* hexagonal vanadium diboride: r2SCAN+D3 elastic constant C33 531 GPa, elastic constant C44 248 GPa, elastic constant C66 308 GPa
* ZnSO4·7H2O (P212121): LAK elastic constant C33 36.9 GPa, elastic constant C44 11.4 GPa, elastic constant C66 18.9 GPa
* bcc chromium: HSE elastic constant C33 225 GPa, elastic constant C44 99.5 GPa, elastic constant C66 99.5 GPa [experimental value: C44 = 99 GPa (bcc, 298 K)]
* monoclinic ZrO2 (P21/c): HSE06+D3 elastic constant C33 227 GPa, elastic constant C44 100 GPa, elastic constant C66 143 GPa
* ilmenite (iron(II) titanate): r2SCAN+D3 elastic constant C33 267 GPa, elastic constant C44 60.2 GPa, elastic constant C66 90.4 GPa
* rock-salt europium(II) sulfide (#225): r2SCAN0 elastic constant C33 130 GPa, elastic constant C44 28.8 GPa, elastic constant C66 28.8 GPa [experimental value: C44 = 27.3 GPa (NaCl type, single crystal)]
* Eu3Fe5O12 (Ia-3d): r2SCANh elastic constant C33 271 GPa, elastic constant C44 74.1 GPa, elastic constant C66 74.1 GPa [experimental value: C44 = 76.2 GPa (ultrasonic velocities)]
* γ-germanium nitride (#227): LAK elastic constant C33 392 GPa, elastic constant C44 238 GPa, elastic constant C66 238 GPa
* skutterudite rhodium triantimonide: BLYP elastic constant C33 144 GPa, elastic constant C44 41.6 GPa, elastic constant C66 41.6 GPa
* alpha-tungsten monoboride: revTPSS elastic constant C33 626 GPa, elastic constant C44 247 GPa, elastic constant C66 281 GPa
* BaSO4 (Pnma): r2SCAN0 elastic constant C33 114 GPa, elastic constant C44 7.5 GPa, elastic constant C66 26.0 GPa
* chalcopyrite zinc germanium phosphide (#122): SCAN elastic constant C33 138 GPa, elastic constant C44 71.3 GPa, elastic constant C66 70.2 GPa